DFT results

Crystal, Symmetry, Case, Functional, Remark, Result, experiment
MgGa₂SnN₄, Pm, "neutral Mg antisite on the Sn site, 32-atom cell", PBEsol, "doubtful: the moment doesn't fit the electron count, so bands are partly filled on this k-mesh", theoretical largest eigenvalue gap in the neighborhood of the Fermi level 1.085 eV; theoretical energy separation between the highest filled and lowest empty states 0.000 eV, -
Na₄AgCl₅, C2/m, "Te substituting for Cl (site 2 of 3), 1 in 15", HSE06, -, theoretical largest eigenvalue gap in the neighborhood of the Fermi level 1.921 eV; theoretical energy separation between the highest filled and lowest empty states 1.294 eV; total spin moment m_s of the cell 1 Bohr magnetons; max. atomic spin moment m_s 0.572 Bohr magnetons, -
ordered Hf₀.₈Zr₀.₂SSe, P3m1, -, r2SCAN+rVV10, -, theoretical largest eigenvalue gap in the neighborhood of the Fermi level 0.560 eV; theoretical energy separation between the highest filled and lowest empty states 0.560 eV, -
elpasolite Cs₂KCuF₆, -, "O substituting for F, 1 in 24", PBE0-1/3, "doubtful: the run may have ended in a false, metastable or unconverged electronic or spin state", theoretical largest eigenvalue gap in the neighborhood of the Fermi level 3.209 eV; theoretical energy separation between the highest filled and lowest empty states 0.000 eV, -
AgTeO₃, P2₁/m, "Bi substituting for Te (6-fold site), 1 in 8", r2SCAN, -, theoretical largest eigenvalue gap in the neighborhood of the Fermi level 0.934 eV; theoretical energy separation between the highest filled and lowest empty states 0.040 eV, -
TiC₂O₆, P2₁/c, "B substituting for C, 25% B", LDA, -, theoretical largest eigenvalue gap in the neighborhood of the Fermi level 1.961 eV; theoretical energy separation between the highest filled and lowest empty states 0.343 eV, -
Al4Sb3P, P-43m, "neutral P-on-Al antisite, 32-atom cell", GW (G0W0 from r2SCAN), -, theoretical largest eigenvalue gap in the neighborhood of the Fermi level 0.724 eV; theoretical energy separation between the highest filled and lowest empty states 0.724 eV, -
O₂I, P2₁/c, "neutral I monovacancy (4-fold site), 24-atom cell", LDA, -, theoretical largest eigenvalue gap in the neighborhood of the Fermi level 0.870 eV; theoretical energy separation between the highest filled and lowest empty states 0.329 eV, -
LiMnO2, Fddd, "neutral O vacancy, 32-atom cell", PBEsol0, -, theoretical largest eigenvalue gap in the neighborhood of the Fermi level 3.148 eV; theoretical energy separation between the highest filled and lowest empty states 3.148 eV; total spin moment m_s of the cell 0.000 Bohr magnetons; max. atomic spin moment m_s 3.916 Bohr magnetons, -
MgTiIrAl, F-43m, "Tl substituting for Al, 12.5% Tl", HSE06, -, theoretical largest eigenvalue gap in the neighborhood of the Fermi level 1.523 eV; theoretical energy separation between the highest filled and lowest empty states 1.523 eV, -
NaTaO3, Cmcm, "neutral O vacancy (site 3 of 3), 40-atom cell", LC-ωPBE, "doubtful: the moment doesn't fit the electron count, so bands are partly filled on this k-mesh", theoretical largest eigenvalue gap in the neighborhood of the Fermi level 3.426 eV; theoretical energy separation between the highest filled and lowest empty states 0.000 eV; total spin moment m_s of the cell 1.75 Bohr magnetons; max. atomic spin moment m_s 0.169 Bohr magnetons, "undoped NaTaO3 (perovskite, Pnma): band gap = 4.0 eV (powder, diffuse reflectance)"
Al₆BAs₇, R3m, "Ga substituting for Al (site 2 of 6), 1 in 24", HSE06, -, theoretical largest eigenvalue gap in the neighborhood of the Fermi level 1.076 eV; theoretical energy separation between the highest filled and lowest empty states 1.076 eV, -
Ba₂TiSnO₆, Fm3̄m, -, r2SCAN, -, theoretical largest eigenvalue gap in the neighborhood of the Fermi level 3.404 eV; theoretical energy separation between the highest filled and lowest empty states 3.404 eV, -
LaTl₂P₂S₇, C2/m, "neutral P monovacancy (next to 4 S), 24-atom cell", DD-PBE0, doubtful, theoretical largest eigenvalue gap in the neighborhood of the Fermi level 1.073 eV; total spin moment m_s of the cell 0.000 Bohr magnetons; max. atomic spin moment m_s 0.000 Bohr magnetons, -
1T-TiS₂, -, "Br substituting for S, 5.56% Br", r2SCAN+D3(BJ), -, theoretical largest eigenvalue gap in the neighborhood of the Fermi level 0.375 eV; theoretical energy separation between the highest filled and lowest empty states 0.000 eV, "undoped TiS2 (1T, P-3m1): band gap = 0.17 eV"
Al₆P₂As₃Sb, Pmm2, "neutral F interstitial defect, 24-atom cell", AM05, -, theoretical largest eigenvalue gap in the neighborhood of the Fermi level 0.450 eV; theoretical energy separation between the highest filled and lowest empty states 0.000 eV, -
LaSe₂, C2/m, "Sb substituting for Se (next to 4 La and 1 Se), 1 in 16", HSE06, -, theoretical largest eigenvalue gap in the neighborhood of the Fermi level 0.894 eV; theoretical energy separation between the highest filled and lowest empty states 0.359 eV; total spin moment m_s of the cell 0.999 Bohr magnetons; max. atomic spin moment m_s 0.406 Bohr magnetons, "LaSe2 (P21/c): band gap = 1.06 eV (film, optical transmission)"
2H-SnS₂, P3̄m1, "B substituting for Sn, 1 in 9", B3PW91, -, theoretical largest eigenvalue gap in the neighborhood of the Fermi level 1.241 eV; theoretical energy separation between the highest filled and lowest empty states 0.798 eV; total spin moment m_s of the cell 1 Bohr magnetons; max. atomic spin moment m_s 0.231 Bohr magnetons, "undoped SnS2 (2H, P-3m1): band gap = 2.2 eV (indirect)"
ordered W₀.₅Mo₀.₅Te₂, -, "Ta substituting for W in a sheet, 1 in 6", HSE06, -, theoretical largest eigenvalue gap in the neighborhood of the Fermi level 1.261 eV; theoretical energy separation between the highest filled and lowest empty states 0.000 eV, -
BaLa₂FeS₅, I4/mcm, "Cr substituting for Fe, 1 in 4", HSE06, -, theoretical largest eigenvalue gap in the neighborhood of the Fermi level 1.530 eV; theoretical energy separation between the highest filled and lowest empty states 1.530 eV; total spin moment m_s of the cell 16 Bohr magnetons; max. atomic spin moment m_s 3.463 Bohr magnetons, -
BaAgBiS₃, P2₁/m, "neutral Ag monovacancy, 24-atom cell", r2SCAN+D3(BJ)-ATM, -, theoretical largest eigenvalue gap in the neighborhood of the Fermi level 1.602 eV; theoretical energy separation between the highest filled and lowest empty states 0.000 eV, -
BeZnTe₂, Cm, "In substituting for Zn (site 2 of 2), 1 in 8", HSE06, "doubtful: a hybrid seldom loses a moment, so this one has probably kept a false state from its start", theoretical largest eigenvalue gap in the neighborhood of the Fermi level 1.891 eV; theoretical energy separation between the highest filled and lowest empty states 0.000 eV; total spin moment m_s of the cell 0.000 Bohr magnetons; max. atomic spin moment m_s 0.000 Bohr magnetons, -
Rb₂KNbO₄, I4̄2m, "Ca substituting for K, 1 in 4", HSE06, -, theoretical largest eigenvalue gap in the neighborhood of the Fermi level 4.123 eV; theoretical energy separation between the highest filled and lowest empty states 0.000 eV, -
AgP2BiS6, P-1, "Cl substituting for S (site 2 of 6), 1 in 24", r2SCAN, -, theoretical largest eigenvalue gap in the neighborhood of the Fermi level 1.200 eV; theoretical energy separation between the highest filled and lowest empty states 0.000 eV, "undoped AgP2BiS6 (P-1): band gap = 1.7 eV (powder, 295 K, diffuse reflectance)"
alpha-Si3N4, P31c, -, HSE06, -, theoretical largest eigenvalue gap in the neighborhood of the Fermi level 6.162 eV; theoretical energy separation between the highest filled and lowest empty states 6.162 eV, "optical gap = 5.6 eV (powder, diffuse reflectance edge)"
ZnO, Pbca, -, revM06, -, theoretical largest eigenvalue gap in the neighborhood of the Fermi level 4.443 eV; theoretical energy separation between the highest filled and lowest empty states 4.443 eV, "ZnO (hexagonal): band gap = 3.3 eV (4 K, direct)"
Cd₅ZnS₆, R3, "neutral S monovacancy (site 1 of 4), 24-atom cell", GW (G0W0 from r2SCAN), -, theoretical largest eigenvalue gap in the neighborhood of the Fermi level 2.617 eV; theoretical energy separation between the highest filled and lowest empty states 2.617 eV, -
NaN3, R-3m, "neutral Na interstitial, 32-atom cell", LDA, -, theoretical largest eigenvalue gap in the neighborhood of the Fermi level 2.735 eV; theoretical energy separation between the highest filled and lowest empty states 0.000 eV, -
Rb₄AuBr₃, Cmmm, "neutral Au antisite on the Br site (site 2 of 2), 32-atom cell", r2SCAN+rVV10, -, theoretical largest eigenvalue gap in the neighborhood of the Fermi level 3.572 eV; theoretical energy separation between the highest filled and lowest empty states 3.572 eV, -
ordered Mg₀.₁₂₅Zn₀.₈₇₅S₀.₅Se₀.₅, P3m1, "I substituting for Se (site 3 of 4), 25% I", TASK, -, theoretical largest eigenvalue gap in the neighborhood of the Fermi level 1.433 eV; theoretical energy separation between the highest filled and lowest empty states 0.454 eV, -
Pb₆SnS₃Se₄, P1, "neutral Se antisite on the S site (next to 4 Pb and 2 Sn), 28-atom cell", HSE06, -, theoretical largest eigenvalue gap in the neighborhood of the Fermi level 0.407 eV; theoretical energy separation between the highest filled and lowest empty states 0.407 eV, -
inverse spinel NiFe₂O₄, Imma, "Cr substituting for Ni, 1 in 4", HSE06, doubtful, theoretical largest eigenvalue gap in the neighborhood of the Fermi level 1.515 eV; theoretical energy separation between the highest filled and lowest empty states 0.000 eV; total spin moment m_s of the cell 40 Bohr magnetons; max. atomic spin moment m_s 4.174 Bohr magnetons, -